{"compound": "GaAlO3", "space_group": "R3c", "system": "at 2.5 GPa", "method": "HSE06@PBE", "computed bandgap [eV]": 5.8, "lab value": "GaAlO3 (alloy, R-3c): band gap 6.45 eV (film, XPS energy-loss onset)"}
{"compound": "ordered Cd0.75Mg0.25S0.5Se0.5", "space_group": "No. 35", "method": "PBEsol+SOC", "electron effective mass [mₑ]": 0.12}
{"compound": "ordered Ga0.5Al0.5P", "space_group": "No. 8", "system": "-2.25% uniaxial strain along [010]", "method": "DFT-PBE", "cell parameter a [Å]": 25.64, "b-axis length [Å]": 3.809, "c [Å]": 6.784, "crystal density [g/cm³]": 3.196, "mean nearest-neighbor separation [Å]": 2.367, "minimum first-shell coordination distance d_min of Al [Å]": 2.364}
{"compound": "ordered Ta0.75Nb0.25C", "space_group": "No. 65", "system": "+3% uniaxial strain along [001], other dimensions held", "method": "DFT-PBEsol", "near-Fermi-level density of states (DOS, window half-width ≈ 0.2 eV) [states/eV per atom]": 0.334}